{"formula": "Al5GaAsP5", "sg": "Cm, No. 8", "xc": "r2SCAN", "remark": "doubtful: it includes the strain energy of another functional's geometry", "formation energy referenced to the C2/m phases of GaAl5As6 and GaAl5P6 [meV atom⁻¹]": 6.345}
{"formula": "wurtzite ZnS", "xc": "SCAN", "calculated largest spacing between adjacent energy levels near the Fermi level [eV]": 2.734, "calculated occupied-unoccupied gap [eV]": 2.734, "experimental value": "band gap 3.91 eV (2H, 2 K, gap at Gamma)"}
{"formula": "tetradymite-type Sb2SeTe2", "sg": "R-3m, No. 166", "case": "2D form, 1 ML", "xc": "PBE+D3", "calculated direct band gap [eV]": 0.978, "experimental value": "bulk Sb2SeTe2 (R-3m): band gap 0.34 eV (296 K, optical transmission)"}
{"formula": "InKTe2(101) surface", "sg": "I4/mcm, No. 140", "case": "film 11.3 angstroms in thickness", "xc": "LDA", "remark": "doubtful: it includes the strain energy of another functional's geometry", "specific surface energy [J/m^2]": 0.41}
{"formula": "tetragonal TiSrO3", "case": "neutral v_Ti center, 40-atom cell, μi = μi(pure element)", "xc": "MACE-MPA-0 (machine-learned potential)", "defect formation enthalpy ΔHf [eV]": 14.45}
{"formula": "NbTi2CN2(001) surface", "sg": "Immm, No. 71", "case": "film 9.1 angstroms in thickness", "xc": "PBE", "electron work function [eV]": 3.02}
{"formula": "NiCu11Co2Pt2", "sg": "I4/mmm, No. 139", "xc": "PBE", "formation enthalpy [eV/atom]": 0.02}
{"formula": "rock-salt LaTe", "sg": "Fm-3m, No. 225", "xc": "PBEsol", "electronic DOS in a window of about ±0.4 eV centered on the Fermi energy [states/eV per atom]": 0.716}
{"formula": "InSc2Y3N6", "sg": "Cm, No. 8", "xc": "PBE", "remark": "doubtful: it includes the strain energy of another functional's geometry", "formation enthalpy [eV/atom]": -1.39}
{"formula": "Ga2SbP", "sg": "P-4m2, No. 115", "xc": "PBEsol", "cell length a [Å]": 4.074, "lattice constant c [Å]": 5.794}
{"formula": "Ba2ZrSnO6", "sg": "Fm-3m", "case": "N substituting for O, 1 in 24", "xc": "RPBE", "total spin moment per cell [Bohr magnetons]": 1, "maximum local spin moment [Bohr magnetons]": 0.748}
{"formula": "Al2CuNi(110) surface", "sg": "P4/mmm, No. 123", "case": "film 4.1 angstroms in thickness", "xc": "LDA", "electronic DOS in a window of about ±0.2 eV centered on the Fermi energy [states/eV per atom]": 0.347}
{"formula": "Y2O3(0001) surface", "sg": "R-3c, No. 167", "case": "film 10.1 angstroms in thickness", "xc": "optB86b-vdW", "CBM depth below vacuum [eV]": 1.72, "experimental value": "Y2O3 (Ia-3): electron affinity 1.84 eV"}
{"formula": "Ge2Si3C3Sn2", "sg": "R3m, No. 160", "xc": "PBEsol", "electronic DOS in a window of about ±0.4 eV centered on the Fermi energy [states/eV per atom]": 0.105}
{"formula": "CuAl(11-20) surface", "sg": "R-3m, No. 166", "case": "film 5.5 angstroms in thickness", "xc": "PBEsol", "electronic DOS in a window of about ±0.2 eV centered on the Fermi energy [states/eV per atom]": 0.440}
{"formula": "ZrHfCN(11-20) surface", "sg": "P3m1, No. 156", "case": "film 9.6 angstroms in thickness", "xc": "PBE", "electronic DOS in a window of about ±0.2 eV centered on the Fermi energy [states/eV per atom]": 0.440}
{"formula": "Sb4SeTe5", "sg": "P2/m, No. 10", "case": "Cl_Se center, on 1 of 4 sublattice sites", "xc": "r2SCAN+D3(BJ)", "remark": "doubtful", "substitutional energy [eV]": -0.34}
{"formula": "Ta2O5", "sg": "Cmmm, No. 65", "case": "N_O center (site 3 of 3), x_N = 10%", "xc": "PBE", "total spin moment per cell [Bohr magnetons]": 1}
{"formula": "MoPb2", "sg": "P6222", "case": "(0001) surface, 12.6 Å film", "xc": "r2SCAN", "electron work function [eV]": 4.14}
{"formula": "CdI2-type GeI2", "xc": "PBE", "calculated direct band gap [eV]": 1.971, "experimental value": "band gap 2.59 eV (optical measurement)"}
{"formula": "face-centered cubic Ir(111) surface", "case": "film 8.9 angstroms in thickness", "xc": "MEAM (force field)", "specific surface energy [J/m^2]": 2.84}
{"formula": "GeSb2Se2Te2", "sg": "R-3m, No. 166", "xc": "SevenNet-l3i5 (machine-learned potential)", "K0 [GPa]": 49}
{"formula": "Pt3S2Se4", "sg": "C2/m, No. 12", "case": "2D form, 1 ML", "xc": "PBE+D3(BJ)", "cleaving energy [J/m^2]": 0.61}
{"formula": "NiCoSi2(001) surface", "sg": "P2_1, No. 4", "case": "film 4.4 angstroms in thickness", "xc": "vdW-DF2", "electronic DOS in a window of about ±0.2 eV centered on the Fermi energy [states/eV per atom]": 0.520}
{"formula": "SnGe", "sg": "Pmma", "xc": "PBE+D3(BJ)", "cell volume per atom [Å³/atom]": 29.3}
{"formula": "Ga8TeSe7", "sg": "P3m1, No. 156", "case": "neutral v_Ga center (site 7 of 8), 48-atom cell, μi = μi(pure element)", "xc": "SevenNet-0+D3(BJ) (machine-learned potential)", "defect formation enthalpy ΔHf [eV]": 1.90}
{"formula": "NbCa3O4", "sg": "Pm-3m, No. 221", "case": "Na_Ca center, on 1 of 12 sublattice sites", "xc": "r2SCAN+SOC", "remark": "doubtful: it includes the strain energy of another functional's geometry", "substitutional energy [eV]": 1.36}
{"formula": "PdMn3Te4", "sg": "C2/m, No. 12", "case": "Li_Mn center (next to 2 Mn and 6 Te), on 1 of 12 sublattice sites", "xc": "PBE", "cell length a [Å]": 14.16, "b-axis lattice constant [Å]": 4.156, "lattice constant c [Å]": 7.169, "average of the 8 shortest interatomic distances from the doping site [Å]": 2.919, "relative change in volume per atom [%]": -0.046}
{"formula": "NiO", "sg": "R-3m", "case": "neutral F interstitial, 28-atom cell", "xc": "PW91", "total spin moment per cell [Bohr magnetons]": 1, "maximum local spin moment [Bohr magnetons]": 1.357}
{"formula": "HgZnSTe", "sg": "P3m1", "case": "Al substituting for Hg (next to 4 S), 1 in 8", "xc": "PBEsol", "calculated occupied-unoccupied gap [eV]": 0.000}
{"formula": "SnGeO4(100) surface", "sg": "I-4m2, No. 119", "case": "film 7.8 angstroms in thickness", "xc": "HSE06@PBE", "calculated E_gap [eV]": 3.27}
{"formula": "Sc2Ge4InGaTe10", "sg": "P3m1", "xc": "LDA", "remark": "doubtful: it includes the strain energy of another functional's geometry", "formation energy referenced to the P3m1 phases of ScGe2InTe5 and ScGe2GaTe5 [meV atom⁻¹]": 1.363}